Simulation summary

cubic Mg₂Si, (111) biaxial strain, ε∥ = +2%, ε⊥ = 0 | HSE06 | theoretical lowest direct bandgap 2.266 eV [expt.: unstrained Mg2Si (Fm-3m): smallest direct gap 2.17 eV (roughly, at 77 K, by reflectivity)]
BeCu₂BrCl₃ in Cm, no. 8, (010) biaxial strain, ε∥ = -2.4%, ε⊥ = 0 | r2SCAN | theoretical lowest direct bandgap 2.644 eV
Sr₄CdO₅ in I4/mmm, no. 139 | r2SCAN0+SOC | theoretical lowest direct bandgap 4.372 eV
Hf3GeO8 in Immm | r2SCAN+rVV10 | theoretical lowest direct bandgap 2.852 eV